First-principles data

formula  space group  system  theory  remark  average volume per atom [Å^3/atom]  expt.
wurtzite GaP  P63mc  +1.2% uniaxial strain along [11-20]  GGA-PBE  -  21.0  unstrained GaP (F-43m): volume 20.24 Å³/atom (diffraction)
Ga3P2As  Cm  -  r²SCAN  -  21.0  -
NbZrN2  P-6m2  -  r²SCAN  -  11.4  -
Mg3ZnSe4  R-3m  -  GGA-PBEsol  -  19.8  -
Ge3Si3N8  Pm  -  GGA-PBE  -  11.6  -
Al4Sb3P  P-43m  -  optB88-vdW  -  27.9  -
TiNbAlC  P-3m1  ε_biax = -0.75% in the (0001) plane  GGA-PBEsol  -  13.8  -
CuSn2  I4/mmm  -  PBE+D3(BJ)  -  20.9  -
Ti2NbTa2C5  R3m  pressure: 1.5 GPa  PET-OMat-S (machine-learned potential)  -  10.8  -
Sn5CdO6  P4mm  -  rev-vdW-DF2  -  18.1  -
BaSrCdAs2  P3m1  -  PET-MAD-S 1.6 (machine-learned potential)  -  30.6  -
Ca3ZnF8  Cmmm  ε_biax = -3.6% in the (100) plane  GGA-PBE  -  14.7  -
CaF2-type CoSi2  -  pressure: 12 GPa  GGA-PBEsol  -  11.8  CoSi2 (Fm-3m) at ambient pressure: volume 12.87 Å³/atom (diffraction)
La2Sc2Si3  P-6m2  -  PET-OMAD-S (machine-learned potential)  -  28.0  -
Cs2LiInCl6  P4/mmm  +2.4% axial strain in the [110] direction  PET-MAD-S 1.6+D3(BJ) (machine-learned potential)  -  28.1  unstrained Cs2LiInCl6 (R-3m): volume 28.02 Å³/atom (diffraction)
SiGe  Cm  -  optB88-vdW  -  22.2  -
PtNiSi2  Pmn21  -1% axial strain in the [100] direction  GGA-PBEsol  -  13.4  -
A15 Mo3Ga  -  -  SevenNet-l3i5 (machine-learned potential)  -  15.4  volume 15.06 Å³/atom (30 K, diffraction)
GeSiO4  Pmn21  -  rigid-ion Morse (force field)  -  8.9  -
GaAlSe3  R-3c  -  GGA-PBEsol  -  21.5  -
Ge3C5  Cm  at 3 GPa  optB88-vdW  -  12.5  -
MoCoAl10  R-3  ε_biax = +2.4% in the (0001) plane  EAM (force field)  doubtful: it relaxed to a cell whose proportions differ from the given one's by over 8%  16.8  -
InAl2BSb4  R3m  -  PET-MAD-S 1.6 (machine-learned potential)  -  27.9  -
PdPb2  I4/mcm  at 1 GPa  GGA-PBE  -  24.7  PdPb2 (I4/mcm) at ambient pressure: volume 22.95 Å³/atom (diffraction)
ReRu  R-3m  -  MACE-MPA-0 (machine-learned potential)  -  14.5  -
MgO  -  -3% axial strain in the [111] direction  DFT-LDA  -  8.8  unstrained MgO (Fm-3m): volume 9.33 Å³/atom (298 K, diffraction)
Cu2Ag5In3  Pm  pressure: 1.5 GPa  WC  -  18.0  -
CuPt-ordered In2PAs  -  -  GFN1-xTB (tight binding)  -  27.3  -
Fe2Co3Ag3  P4mm  -  PET-OMat-S (machine-learned potential)  -  13.9  -
antifluorite Rb2O  Fm-3m  -  GGA-PBE  -  27.1  volume 25.52 Å³/atom (diffraction)
InS  I4/mcm  +2.25% axial strain in the [110] direction  PET-OMat-S (machine-learned potential)  -  26.6  unstrained InS (Pnnm): volume 23.29 Å³/atom (diffraction)
rock salt ZnO  -  ε_biax = +1.6% in the (001) plane  PBE+D3(BJ)  -  10.1  unstrained ZnO (P63mc): volume 11.80 Å³/atom (diffraction)